{"compound": "C1 Mn1 O3", "space_group": "P2/c", "method": "r2SCAN+U", "nearest neighbours (C–O) [Å]": 1.28, "nearest neighbours (Mn–O) [Å]": 2.16}
{"compound": "Sr4N2IF", "space_group": "R-3m", "method": "DFT-r2SCAN", "energy above hull [meV/atom]": 17, "cohesive energy [eV/atom]": 4.03, "density [g/cm³]": 4.78, "formation energy with spin-orbit coupling [eV/atom]": -1.667}
{"compound": "Ca1 Fr1 P1", "space_group": "P4/nmm", "method": "r2SCAN+rVV10", "electrons per atom (filled shells, P 3p)": 4.9, "band centre from the valence band top (filled shells, P 3p) [eV]": -0.53}
{"compound": "BaIrAl9", "space_group": "P63/mmc", "method": "DFT-r2SCAN", "mean Bader charge (Ba) [e]": 1.13, "mean Bader charge (Ir) [e]": -5.41, "mean Bader charge (Al) [e]": 0.48}
{"compound": "Au5 Pd6 Ta1", "space_group": "Cmmm", "method": "DFT-r2SCAN", "width of hyperbolic range [eV]": 0.00, "mean interband ε2 from 800 to 2500 nm": 42}
{"compound": "I3 O1 Y2", "space_group": "C2/m", "method": "r2SCAN+rVV10", "formation energy [eV per atom]": -2.23}
{"compound": "Ge4 Nb1 Ni2 Zr1", "space_group": "P4mm", "method": "DFT-r2SCAN", "volume [Å³ per atom]": 15.5}
{"compound": "Rh1 Si3 Y3", "space_group": "Pnma", "method": "DFT-r2SCAN", "formation energy [eV per atom]": -0.99}
{"compound": "Cs1 Pa2 S5", "space_group": "Immm", "method": "r2SCAN+rVV10", "mean Bader charge (Cs) [e]": 0.80, "mean Bader charge (Pa) [e]": 2.30, "mean Bader charge (S) [e]": -1.08}
{"compound": "Li2C2", "space_group": "Immm", "method": "DFT-r2SCAN", "electron mass (along b) [m_e]": 0.48, "electron mass (along c) [m_e]": 0.52, "electron mass (along a) [m_e]": 1.2}
{"compound": "C1 Te2 V2", "space_group": "R3̄m", "method": "r2SCAN+rVV10", "interband ε2 (0.5 eV)": 48, "interband ε2 (0.75 eV)": 36, "interband ε2 (1 eV)": 19, "interband ε2 (1.25 eV)": 16, "interband ε2 (1.5 eV)": 16, "interband ε2 (2 eV)": 22}
{"compound": "RbNa3SnO4", "space_group": "I41/a", "method": "DFT-r2SCAN", "formation energy [eV per atom]": -1.70}
{"compound": "Al2 Zn13", "space_group": "R3̄m", "method": "DFT-r2SCAN", "volume [Å³ per atom]": 16.6}
{"compound": "Ca1 Co1 N2 Sr1", "space_group": "C2/m", "method": "DFT-r2SCAN", "largest spin moment within a sphere [μB]": 1.63}
{"compound": "C1 P2 V4", "space_group": "P6̄2m", "method": "DFT-r2SCAN", "hydrostatic bulk modulus [GPa]": 219}
{"compound": "C₄H₁₀N₄S₂", "space_group": "P2₁/c", "method": "r2SCAN+rVV10", "volume [Å³ per atom]": 10.5, "experiment": "volume = 10.85 Å³/atom (123 K, diffraction)"}